First-principles data

At the GGA-PBE level, Cu2NF (space group P-4m2, tetragonal) shows a DOS within ~0.2 eV of EF of 0.336 states/eV per atom and an average Fermi velocity of 3.389 10⁵ m/s.
At the PBE+D3(BJ) level, Co5SbO12 (space group C2/m) shows a volume per atom of 10.6 Å^3/atom.
At the PET-OMat-S (machine-learned potential) level, Zr2Cd (space group I4/mmm, tetragonal) shows a formation energy of -0.12 eV atom⁻¹.
At the MACE-MPA-0+D3(BJ) (machine-learned potential) level, ordered Mg0.5Zn0.5Cl2 (space group C2/m, monoclinic) (under biaxial strain of +1.6% in the (100) plane) (remark: without LO-TO splitting) shows a highest phonon wavenumber at q = 0 (without LO–TO splitting) of 294 cm-1.
At the GGA-PBE level, Ag4PdCoSn2 (space group Pm, monoclinic) (remark: doubtful: it relaxed to a cell whose proportions differ from the given one's by over 8%) shows a volume per atom of 18.0 Å^3/atom.
At the HSE06 level, cubic CaTiO3 shows a calculated lowest direct bandgap of 3.781 eV. In the lab, CaTiO3 (orthorhombic perovskite, Pnma) shows a smallest direct gap of 3.5 eV (Gamma-Gamma, approximate).
According to LDA, WMoSSe3 (space group P3m1, trigonal) ([1-100], [11-20] shear strain component = +4.5%) has a mh* (harmonic average over directions) of 0.921 m₀.
According to r²SCAN, pyrochlore AgTaO3 (under biaxial strain of -2.4% in the (110) plane) (remark: doubtful) has a mh* (harmonic average over directions) of 1.157 m₀ and an energy relative to the unstrained structure of 13.41 meV per atom.
At the r2SCAN+D3(BJ) level, In7GaTe4Se4 (space group Pm, monoclinic) (uniaxial strain ε = -2% along [100]) shows a longest Ga–neighbour distance in the first coordination sphere of 2.637 angstrom and an average transverse strain of 0.582 %.
According to rVV10, ScB3As4 (space group Imm2, orthorhombic) (at 3 GPa) has a volume per atom of 17.2 Å^3/atom.
At the r²SCAN level, Li2ClBr (space group P3m1) (+2% biaxial strain in the (0001) plane) shows a calculated VBM–CBM gap of 5.84 eV.
According to r2SCAN+rVV10, WN (space group P6_3mc, hexagonal) has a K0 of 333 GPa. As measured, WN (P-6m2) has a bulk modulus of 383 GPa.
According to PET-OMat-S (machine-learned potential), Hg2ZnS2Se (space group P3m1) (-1% uniaxial strain along [1-100]) has a lowest zone-centre optic mode frequency (negative when imaginary) of 24.30 cm-1.
According to GGA-PBE, spinel ZnNi2O4 (FM spin arrangement) has a DOS within ~0.4 eV of EF of 0.519 states/eV per atom, a spin polarization P close to the Fermi level of 88.97 % and a largest local spin magnetic moment μ_spin of 0.786 μ_B.
At the PBEsol0 level, Ga3SbAs2 (space group I-4m2) shows a calculated lowest direct bandgap of 1.399 eV.
According to r²SCAN, ordered AlAs0.5Sb0.5 (space group P4/mmm, tetragonal) (constrained to the Al2PSb lattice) has a DOS within ~0.2 eV of EF of 0.457 states/eV per atom and an average Fermi velocity of 6.470 10⁵ m/s.